First-principles data

## bcc elemental iron (Im-3m), +3% isotropic strain within the (001) plane
GGA-PBEsol results
net magnetic moment: 2.21 μB/atom
experiment: unstrained Fe (Im-3m): saturation moment per atom = 2.22 μB (bulk)

## Zr2HfNb2N5 (R3m)
WC results
remark: doubtful
density of states within about 0.2 eV of the Fermi level: 0.312 states/eV per atom

## GaAlAs2 (Pm)
GFN1-xTB (tight binding) results
energy relative to the Cm order: -1.643 meV/atom

## cubic gallium(III) antimonide
LDA results
volume: 27.8 Å³/atom

## NiCuAl (P3m1)
MACE-MPA-0 (machine-learned potential) results
formation energy: -0.16 eV/atom

## CdB2I8 (P-3m1), on the lattice of MgB2I8
HSE06@PBE results
calculated smallest direct gap: 1.281 eV

## BiSbSTe2, isolated sheet, under an in-plane biaxial strain of +4.5%
GGA-PBE results
lowest optical phonon at the zone centre (negative if imaginary): 37.29 cm⁻¹

## Cd2ZnN2 (I4/mmm)
GGA-PBEsol results
density of states within about 0.2 eV of the Fermi level: 0.096 states/eV per atom

## La2Au4AgGa (R-3m)
RPBE+D3 results
remark: doubtful: it includes the strain energy of another functional's geometry
formation energy: -0.71 eV/atom

## CdHg2S3 (C222)
MACE-MPA-0 (machine-learned potential) results
shear modulus (Hill average): 14.95 GPa
Young's modulus (Hill average): 40.74 GPa

## Cs4BiTaCl12 (P-3m1)
PW91 results
calculated band gap: 1.26 eV

## SnSi2Ge3 (P3m1), uniaxial [1-100] strain of -1.5%
GFN1-xTB (tight binding) results
volume: 24.7 Å³/atom

## Mn2P2S3Se3 (R3)
HSE results
calculated smallest direct gap: 2.598 eV
largest spin moment on one atom: 4.463 μB
experiment: MnPS1.5Se1.5 (alloy, layered rhombohedral, MnPSe3 type, R-3): ordered moment = 4.37 μB (for Mn, 15 K, neutron magnetic PDF)

## ZrTa2N3 (C2/m)
GGA-PBE results
lattice constant a: 13.79 Å
lattice constant b: 3.168 Å
lattice constant c: 6.316 Å
density: 12.24 g/cm³
mean distance to the nearest neighbour: 2.202 Å
β of the conventional cell: 103.2 °

## Mo2S3Se, isolated sheet, keeping the Sn2S3Se lattice
LDA results
mean distance to the nearest neighbour: 2.442 Å
height between the outermost atoms: 3.195 Å
mean distance from the Mo site to its 6 nearest neighbours: 2.505 Å

## Sc4GaN5 (C2/m)
GGA-PBEsol results
remark: without LO-TO splitting
highest zone-center phonon frequency: 619 cm-1